gold monoiodide (P63mc) / PBEsol / frequency of the lowest Γ-point optical mode (negative values denote imaginary frequencies): 14.83 cm^-1
monoclinic HfO2 (P21/c) / GW (G0W0@PBE) / calculated energy gap: 5.6 eV [experiment: band gap = 5.8 eV (monoclinic)]
iron monosilicide (P63/mmc), wurtzite input cell / LDA / magnetic moment: 0.0 Bohr magnetons per atom [experiment: FeSi (phase not stated): saturation moment per atom = 0.1 μB (5 K, disordered alloy, per Fe atom, magnetisation measurements)]
Ga2Al2Sb3As (R3m) / PBE (remark: without LO-TO splitting) / maximum zone-center phonon frequency (no LO-TO splitting): 341 cm^-1
MoTiS4, freestanding sheet / PBEsol / density of states N(E) averaged over approximately E_F ± 0.2 eV: 0.545 states/eV per atom
ordered Hf0.5Zr0.5Cl4 (P2), pressure: 8 GPa / PBE+D3(BJ) / cell volume per atom: 21 A^3/atom
Cr2O3 (R-3c), +0.5% biaxial strain in the (11-20) plane / rigid-ion Morse (force field) / strain energy E_s: 0.606 meV/atom / mean in-plane stress σ_∥ (positive = tensile): 1.956 GPa
gallium(III) nitride, +1% uniaxial deformation along [11-20] / PBEsol / strain energy E_s: 1.025 meV/atom / uniaxial stress (tension positive): 2.817 GPa
NbReB4 (P-6m2) / PBE / density of states N(E) averaged over approximately E_F ± 0.4 eV: 0.304 states/eV per atom
Cu2PbTiO4 (I-4m2) / PBE (remark: doubtful) / density of states N(E) averaged over approximately E_F ± 0.2 eV: 0.326 states/eV per atom
cadmium metasilicate (C2/m) / PBE / conduction-band effective mass: 0.34 m0
zinc-blende ZnS (F-43m) / PBEsol / calculated energy gap: 2.1 eV [experiment: band gap = 3.54 eV (β, 300 K)]
AlCu (P-6m2), ε = +2% along [1-100], all other strain components zero / r²SCAN / density of states N(E) averaged over approximately E_F ± 0.2 eV: 0.230 states/eV per atom / average Fermi velocity: 8.546 10⁵ m/s / strain energy E_s: 2.734 meV/atom / uniaxial stress (tension positive): 3.257 GPa
TiGeSi (C2/c) / PET-MAD-S 1.6 (machine-learned potential) / cell volume per atom: 15 A^3/atom
Pb2ZrTiO6 (Pmm2), started as Pmm2 / PBEsol (remark: doubtful) / conduction-band effective mass: 1.04 m0
ordered Ta0.75Nb0.25C (Cmmm) / MACE-MPA-0 (machine-learned potential) / formation energy: -0.6 eV/atom
Sc2AsPO8 (I-4m2), (001)-plane biaxial strain: +1.5% / r²SCAN / a-axis length: 6.779 Å / length of lattice vector c: 5.918 Å / calculated density: 3.954 g/cc / mean nearest-neighbour distance: 1.713 Å / min. Sc–1NN distance: 2.154 Å / longest Sc bond length in the first coordination shell: 2.314 Å
AgBSn (P63/mmc) / LDA / frequency of the lowest Γ-point optical mode (negative values denote imaginary frequencies): -177.7 cm^-1
ZrSnO4 (Cmmm), (010)-plane biaxial strain: -2% / PBEsol / frequency of the lowest Γ-point optical mode (negative values denote imaginary frequencies): 78.30 cm^-1
Sb2In2Se3Te3 (Pm) / PBE+D3(BJ) / formation energy: -0.2 eV/atom
ZrGeSi (P2), pressure: 8 GPa / r²SCAN / cell volume per atom: 16 A^3/atom
beta-sodium tetrathiophosphate / GW (G0W0@PBE) / calculated energy gap: 3.9 eV [experiment: Na3PS4 (P-421c): band gap = 4.05 eV (powder, UV-vis diffuse reflectance)]
rutile magnesium difluoride, input structure in space group 58, Pnnm / LDA (VWN) / calculated E_g^dir: 6.484 eV [experiment: optical gap = 11.8 eV (single crystal, approximate one-photon absorption edge)]
In6TeS5, freestanding sheet, uniaxial strain of +1.5% parallel to the shortest primitive vector / PBEsol / calculated E_g^dir: 1.857 eV
Ge5Si (Imm2), -1% uniaxial strain along [100] / Tersoff (force field) / frequency of the lowest Γ-point optical mode (negative values denote imaginary frequencies): 134.9 cm^-1
HfWMo2N4 (P3m1), at 10 GPa / r²SCAN / a-axis length: 2.862 Å / length of lattice vector c: 11.45 Å / calculated density: 12.48 g/cc / mean nearest-neighbour distance: 2.172 Å / min. W–1NN distance: 2.167 Å / longest W bond length in the first coordination shell: 2.173 Å
K3TaO8 (I-42m), +0.75% biaxial strain in the (001) plane / r2SCAN+D3(BJ)-ATM / low-frequency dielectric constant: 10
InGaO3 (Cm) / LDA / conduction-band effective mass: 0.20 m0
TiPdSi2 (Pmn21), (001)-plane biaxial strain: -3% / PBE / cell volume per atom: 14 A^3/atom
barium metal (Im-3m) / r²SCAN / elastic constant C44: 9.34 GPa / isotropic Poisson ratio (VRH): 0.206 / longitudinal wave velocity of the polycrystalline aggregate: 2.173 km/s / transverse elastic wave velocity in the polycrystal: 1.321 km/s / Debye temperature derived from elastic moduli: 108.2 K [experiment: C44 = 9.5 GPa (300 K, inelastic neutron scattering), Poisson's ratio = 0.28 (bcc, polycrystal, derived from measured elastic moduli), longitudinal speed of sound = 2080 m/s (295 K), transverse speed of sound = 1160 m/s (295 K), Debye temperature = 110 K (low temperature)]
SnGeSi10 (Cm), (100)-plane biaxial strain: -3% / GLLB-SC / direction-averaged hole mass m_h (harmonic mean): 0.229 m0
Sc2InAlN4 (R-3m) / PBE (remark: doubtful: it includes the strain energy of another functional's geometry) / formation energy: -1.1 eV/atom